| Crystal | Space group | Method | V/N [Å³ per atom] | measured |
|---|---|---|---|---|
| palladium diselenide | Pa$\bar{3}$, cubic | DFT-PBE | 20.5 | PdSe2 (Pbca): volume 21.20 Å³/atom (diffraction) |
| GaAlSc$_{2}$O$_{6}$ | R3, rhombohedral | DFT-PBEsol | 10.4 | - |
| MoPI | P63mc | r2SCAN+rVV10 | 21.0 | - |
| 1T-Nb$_{2}$CS$_{2}$ | - | PBE+D3(BJ) | 15.4 | volume 15.82 Å³/atom (diffraction) |
| hexagonal LaCl3 | P63/m | DFT-PBE | 27.3 | - |
| Cs$_{12}$O$_{2}$Br$_{5}$Cl$_{3}$ | R32, rhombohedral | DFT-PBEsol | 39.9 | - |
| Pt$_{9}$Ni$_{3}$Fe$_{2}$Mn$_{2}$ | I4/mmm, tetragonal | PET-OMat-S (machine-learned potential) | 14.1 | - |
| TiW$_{3}$Si$_{2}$C$_{6}$ | P31m, trigonal | DFT-PBEsol | 12.0 | - |
| In$_{4}$SbP$_{3}$ | P$\bar{4}$3m, cubic | PET-MAD-S 1.6 (machine-learned potential) | 27.8 | - |
| AlCuAg | I4mm, tetragonal | DFT (r2SCAN) | 14.3 | - |
| ZrHfGe$_{4}$Si$_{2}$O$_{16}$ | C2/m, monoclinic | DFT-PBEsol | 9.8 | - |
| tolbachite (copper(II) chloride) | - | PBE+D3(BJ) | 21.7 | volume 21.92 Å³/atom (diffraction) |
| SnSi$_{2}$Ge$_{3}$ | P3m1, trigonal | DFT-PBEsol | 23.6 | - |
| Ge$_{2}$SnSiO$_{8}$ | Pm, monoclinic | rigid-ion Morse (force field) | 9.7 | - |
| 3C-silicon carbide | F$\bar{4}$3m, cubic | revPBE | 10.7 | volume 10.35 Å³/atom (diffraction) |
| rutile magnesium fluoride | P4$_{2}$/mnm, tetragonal | DFT-PBE | 11.3 | volume 10.73 Å³/atom (diffraction) |